BiSb5SeTe8 in Cm / HSE06+D3 / cell volume per atom 32 A^3/atom
YCuOSe in P4/nmm / r2SCAN+D3(BJ)-ATM / cell volume per atom 16 A^3/atom
SrAgZnSi2 in I-4m2 / r²SCAN / cell volume per atom 20 A^3/atom
La2Ni3Ge in P-6m2 / GGA-PBEsol / cell volume per atom 19 A^3/atom
Sc2S2Se in Immm / MACE-MPA-0 (machine-learned potential) / cell volume per atom 23 A^3/atom
Rb2BaCd2Se4 in C2/m / GGA-PBEsol / cell volume per atom 33 A^3/atom
alpha-Ga2O3 in R-3c / r²SCAN / cell volume per atom 10 A^3/atom; vs observed: Ga2O3 (C2/m): volume = 10.44 Å³/atom (273 K, diffraction)
FeCo2Ge in Fm-3m / GGA-PBEsol / cell volume per atom 11 A^3/atom
K4InBr2Cl3 in C2/m / PET-OMAD-S (machine-learned potential) / cell volume per atom 32 A^3/atom
Cd2SnO4 in Pbam / GGA-PBEsol / cell volume per atom 13 A^3/atom; vs observed: volume = 12.51 Å³/atom (diffraction)
HgPbSSe in P2/m / GGA-PBEsol / cell volume per atom 34 A^3/atom
SrSnH6 in R-3 / r²SCAN / cell volume per atom 11 A^3/atom
Pt10PbGeP2 in I4/mmm / HSE06 / cell volume per atom 16 A^3/atom
K2SrZn2Se4 in C2/m / GGA-PBEsol / cell volume per atom 27 A^3/atom
Hf3PtSe8 in C2/m / HSE06+D3 / cell volume per atom 25 A^3/atom
Ta2MoGa in P4/mmm / r2SCAN+SOC / cell volume per atom 17 A^3/atom
PtAuAl2 in P21/c / HSE06 / cell volume per atom 16 A^3/atom
Zn3Al3Ga2 in R-3m / WC / cell volume per atom 16 A^3/atom
Ta6Al7 in R-3m / EAM (force field) / cell volume per atom 18 A^3/atom
Cd10S2Te3Se5 in Pm / GGA-PBEsol / cell volume per atom 29 A^3/atom
K8Au4P2BiSb in Imm2 / r²SCAN / cell volume per atom 32 A^3/atom
LaYTa2O8 in C2 / vdW-DF-cx / cell volume per atom 13 A^3/atom
ScRh6Ga5 in Cmmm / PET-OMat-S (machine-learned potential) / cell volume per atom 14 A^3/atom
CeAgPb in P63mc / PET-OMat-S (machine-learned potential) / cell volume per atom 27 A^3/atom
Fr2NiF4 in I4/mmm / HSE06 / cell volume per atom 26 A^3/atom
Bi2SSe2 in R3m / MACE-MPA-0+D3(BJ) (machine-learned potential) / cell volume per atom 27 A^3/atom
Ca3InO in Pm-3m / mBEEF / cell volume per atom 24 A^3/atom
AgCu2 in P-3m1 / EAM (force field) / cell volume per atom 14 A^3/atom
Pd2NiTe6 in C2/m / r²SCAN / cell volume per atom 27 A^3/atom
CrPt5 in Cm / GGA-PBEsol / cell volume per atom 15 A^3/atom
L10 NiMn in P4/mmm / PET-OMat-S (machine-learned potential) / cell volume per atom 12 A^3/atom; vs observed: volume = 11.89 Å³/atom (diffraction)
NbVW2Si2C6 in Cm / PET-OMAD-S (machine-learned potential) / cell volume per atom 12 A^3/atom